DFT results

formula; space group; case; method; volume per atom [Å3/atom]; measured
Ti4Cr3N7; C2/m; -; SevenNet-l3i5 (machine-learned potential); 9.4; -
orthorhombic AgMo; Cmmm, no. 65; under uniaxial strain of +2.4% in the [100] direction; MACE-MPA-0 (machine-learned potential); 16.5; -
cubic Na3SbS4; I-43m, no. 217; -; LDA; 21.4; Na3SbS4 (P-421c): volume = 23.39 Å³/atom (diffraction)
orthorhombic Sn2CGe; Pmm2, no. 25; pressurized to 1.5 GPa; GGA-PBEsol; 20.7; -
monoclinic B2NSb; Cm, no. 8; -; LDA; 12.2; -
orthorhombic Pb2Cd2AgAu; F222, no. 22; -; GGA-PBE; 24.4; -
β′-RuTa; -; (110) biaxial strain, ε = +1%; GGA-PBEsol; 15.6; unstrained RuTa (P4/mmm): volume = 15.96 Å³/atom (diffraction)
orthorhombic NbTaN2; Imm2, no. 44; -; GGA-PBE; 10.9; -
hexagonal MoVS2Se2; P-6m2, no. 187; (0001) biaxial strain, ε = +1.6%; PBE+D3(BJ); 18.7; -
Li5AgO2S; P4/mmm; -; MACE-MPA-0 (machine-learned potential); 13.9; -
cubic perovskite NbKO3; -; (001) biaxial strain, ε = +1.5%; GGA-PBEsol; 13.0; unstrained NbKO3 (P4mm): volume = 12.98 Å³/atom (diffraction)
SrAl2TiO6; P4/mmm; -; GGA-PBEsol; 9.9; -
rhombohedral Nb5C2N3; R-3m, no. 166; pressurized to 8 GPa; rSCAN; 10.7; -
rhombohedral HgPbS2; R-3m, no. 166; pressurized to 2 GPa; LDA; 21.6; -
orthorhombic CoZrH3; Cmcm, no. 63; spin-restricted; r²SCAN; 7.8; -
rhombohedral HfPbLa2O6; R-3, no. 148; -; GGA-PBEsol; 16.0; -